Simulation summary

DFT-r2SCAN gives Br substituting for Se in Cu3AsSe4 (I-42m) (1 in 16) an electronic density of states near the Fermi level (within about 0.4 eV) of 0.394 states/eV per atom.
PET-OMat-S (machine-learned potential) predicts that HfVAu4 (P4/mmm) (remark: without LO-TO splitting) has a highest Γ-point phonon frequency of 200 cm⁻¹.
DSH predicts that Pd substituting for Ca in CaGeO3 perovskite (Pnma) (1 in 8) has a computed largest eigenvalue gap in the neighborhood of the Fermi level of 5.003 eV, a computed gap between the highest occupied and lowest unoccupied levels of 5.003 eV, a M_tot per cell of 2 μ_B and a maximum site-projected spin moment of 1.508 μ_B.
DFT-r2SCAN predicts that a neutral vacancy on the Cs sublattice in CsNa2H3 (Immm) (30-atom supercell) has a mean radial displacement of the defect's first coordination shell (positive outward) of 0.174 angstrom and a maximum change in position of a host atom of 0.229 angstrom.
DFT (LDA) predicts that Ge on the Ga site in InGaS3 (P61) (on 1 of 6 sublattice sites) has a computed largest eigenvalue gap in the neighborhood of the Fermi level of 1.538 eV and a computed gap between the highest occupied and lowest unoccupied levels of 0.000 eV. In the lab, undoped InGaS3 (P61) shows a band gap of 2.73 eV (imaging spectroscopic ellipsometry).
DFT-HSE06 predicts that a neutral vacancy on the Ge sublattice (next to 3 Hf and 6 Ti) in HfTiGe (P31m) (vs. pure elements, 27 atoms/cell) (remark: doubtful: it includes the strain energy of another functional's geometry) has a formation energy E_f of 3.65 eV.
DFT-PBEsol gives Pd2Te2SeS (P21) a formation energy per atom of -0.22 eV atom⁻¹.
DFT-r2SCAN predicts that BaMoWO6 (P312) (remark: doubtful: the cell and its end members may not have kept one structure) has an alloy formation enthalpy from the P-31m parent compounds BaW2O6 and BaMo2O6 of -68.49 meV per atom.
DFT (LDA) gives the Ta3Ni2 (110) surface (I4/mmm) (6.7 Å slab) (remark: doubtful: it includes the strain energy of another functional's geometry) a specific surface energy of 2.78 J/m^2.
r2SCAN+rVV10 predicts that HfZrTaTe2Se4 (Cm) has a mean atomic volume of 26.4 Å^3/atom.
DFT-HSE06 gives VMn2Se3 (Pm) a computed largest eigenvalue gap in the neighborhood of the Fermi level of 0.629 eV, a computed gap between the highest occupied and lowest unoccupied levels of 0.629 eV and a maximum site-projected spin moment of 4.157 μ_B.
SevenNet-0 (machine-learned potential) predicts that RbKOsO2F4 (Cm) has a formation energy per atom of -2.05 eV atom⁻¹.
WC predicts that a neutral N interstitial defect in Nb3Mo3SnGe (R3) (32-atom supercell) has an electronic density of states near the Fermi level (within about 0.4 eV) of 0.475 states/eV per atom.
DFT-PBEsol predicts that Sc4NS (C2/m) has a compression modulus of 83 GPa.
DFT-HSE06 gives the FeCo5 (10-10) surface (P-3m1) (10.2 Å slab) (remark: doubtful: it includes the strain energy of another functional's geometry) a specific surface energy of 3.16 J/m^2.
DFT-r2SCAN gives a neutral vacancy on the N sublattice (next to 4 Hf, 1 Nb and 1 V) in Hf2NbVN4 (Cm) (32-atom supercell) a mean radial displacement of the defect's first coordination shell (positive outward) of -0.009 angstrom and a maximum change in position of a host atom of 0.055 angstrom.
r2SCAN+D3(BJ) predicts that a 2D slab of Ta2Te3 (C2/m) (2L) has an electronic density of states near the Fermi level (within about 0.2 eV) of 0.349 states/eV per atom.
r2SCAN+rVV10 gives the orthorhombic perovskite CaCrO3 (001) surface (5.2 Å slab) (remark: not the ground state) an ionization energy of 5.09 eV.
DFT-HSE06 gives ZrVSe4 (P21) a computed band gap of 0.00 eV.
DFT-HSE06 gives a neutral vacancy on the Cd sublattice (site 3 of 3) in Cd3HgZn2Te6 (P3m1) (36-atom supercell) a computed gap between the highest occupied and lowest unoccupied levels of 0.000 eV.
DFT-r2SCAN gives Al substituting for Co in CaCoGa4 (P21/m) (1 in 4) an energy of substitution of 0.39 eV.
DFT-HSE06 gives Al on the In site (site 4 of 4) in ScIn4N5 (Cm) (on 1 of 12 sublattice sites) a computed largest eigenvalue gap in the neighborhood of the Fermi level of 1.676 eV and a computed gap between the highest occupied and lowest unoccupied levels of 1.676 eV.
DFT-PBEsol gives the (010) surface of BaCu2Ga5 (Immm) (10.6 Å film) a work function Φ of 3.99 eV.
DFT-r2SCAN predicts that Pb on the Ag site in Ag3Te (Pm-3m) (on 1 of 24 sublattice sites) has a unit-cell edge length a of 4.370 angstrom, a mean dopant–neighbour distance over the 12 closest atoms of 3.269 angstrom and a volume change per atom of 3.797 %.